How well do first-principles methods describe AgTlI2 (I4/mcm)?

Lattice constant a
- calculated, DFT-PBEsol: 8.206 Å
- calculated, DFT (r2SCAN): 8.414 Å
- calculated, hybrid DFT (HSE06): 8.486 Å
- measured: 8.34 Å (tetragonal, powder)

Volume
- calculated, DFT-PBEsol: 31.86 Å³/atom
- calculated, WC: 31.8 Å³/atom
- calculated, DFT-PBE: 35.62 Å³/atom
- calculated, hybrid DFT (HSE06): 35.19 Å³/atom
- calculated, SevenNet-0 (machine-learned potential): 35.64 Å³/atom
- calculated, PET-OMat-S (machine-learned potential): 35.63 Å³/atom
- calculated, DFT (LDA): 30.71 Å³/atom
- calculated, MACE-MPA-0 (machine-learned potential): 36.07 Å³/atom
- calculated, DFT (r2SCAN): 34.41 Å³/atom
- calculated, PET-MAD-S 1.6 (machine-learned potential): 34.37 Å³/atom
- calculated, PET-OMAD-S (machine-learned potential): 31.84 Å³/atom
- calculated, r²SCAN+rVV10: 32.92 Å³/atom
- calculated, optPBE-vdW: 35.57 Å³/atom
- calculated, HSE06+D3: 31.61 Å³/atom
- measured: 33.30 Å³/atom (diffraction)

Lattice constant c
- calculated, hybrid DFT (HSE06): 7.817 Å
- calculated, DFT (r2SCAN): 7.767 Å
- calculated, DFT-PBEsol: 7.574 Å
- measured: 7.66 Å (tetragonal, powder)